DFT results

r²SCAN gives Cr<sub>3</sub>Mn<sub>4</sub>(101) surface (I4/mmm, no. 139) (slab thickness = 8.2 Å) a vacuum work function of 4.24 eV. r²SCAN predicts that Ti<sub>2</sub>HfIr<sub>2</sub>CoGa<sub>2</sub> (P-4m2, no. 115) has an electronic density of states near the Fermi level (within about 0.4 eV) of 0.679 states/eV per atom. GGA-PBEsol predicts that a neutral vacant Ni site (Va<sub>Ni</sub>) (next to 2 Co, 4 Fe and 6 Ni) in Fe<sub>3</sub>Co<sub>2</sub>Pt<sub>3</sub>Ni<sub>4</sub> (Pm, no. 6) (periodic cell with 24 atoms) has an average outward relaxation of the first-neighbor shell around the defect of -0.020 Å and a maximum displacement of a host atom from its unrelaxed position of 0.088 Å. GGA-PBEsol gives a (001) film of Ta4Au (about 11 Å thick ({110} on the underlying cubic axes), with Mo for the outermost Ta) a mean nearest-neighbour distance of 2.685 Å, a separation of the outermost nuclei along the surface normal of 8.565 Å and a substituent–host nearest-neighbor distance in the film of 2.649 Å. r²SCAN predicts that the (100) surface of Cs4RhO4 (I4/m) (4.3 Å film) (remark: not the ground state) has a CBM depth below vacuum of 1.04 eV. r2SCAN+D3(BJ) predicts that a neutral Te self-interstitial (Te<sub>i</sub>) in Cd<sub>7</sub>ZnSe<sub>5</sub>Te<sub>3</sub> (Pm, no. 6) (periodic cell with 32 atoms) has a calculated largest energy gap near the Fermi level of 0.639 eV and a calculated gap between the highest occupied and lowest unoccupied levels of 0.639 eV. r²SCAN predicts that CaIr<sub>2</sub>B<sub>2</sub>(010) surface (Fddd, no. 70) (slab thickness = 4.6 Å) has a surface energy of 1.91 J m-2. HSE12s+SOC gives LaCoC(010) surface (P2<sub>1</sub>/c, no. 14) (slab thickness = 12.5 Å) a vacuum work function of 2.49 eV. PBEsol+D3(BJ) gives Si substituting for As in In3AsSSe2 (Pmn21) (1 in 4) (remark: doubtful: it includes the strain energy of another functional's geometry) a substitution energy E<sub>sub</sub> of 1.20 eV. GGA-PBEsol gives MnCoPt<sub>4</sub>Ni<sub>8</sub> (P-1, no. 2) a mean atomic volume of 12.1 Å^3/atom. HISS gives CeBr<sub>3</sub>(10-10) surface (P6<sub>3</sub>/m, no. 176) (slab thickness = 13.8 Å) an ionisation energy of 8.22 eV. TM predicts that Br substituting for Cl (Br<sub>Cl</sub>) (4-fold site) in RbAuCl<sub>4</sub> (C2/c, no. 15) (substituted fraction x = 1/24) has a calculated largest energy gap near the Fermi level of 2.146 eV and a calculated gap between the highest occupied and lowest unoccupied levels of 2.146 eV. Measurements on undoped RbAuCl4 (layered ABX4 type, monoclinic, C2/c) find an optical gap of 2.37 eV (powder absorption spectroscopy).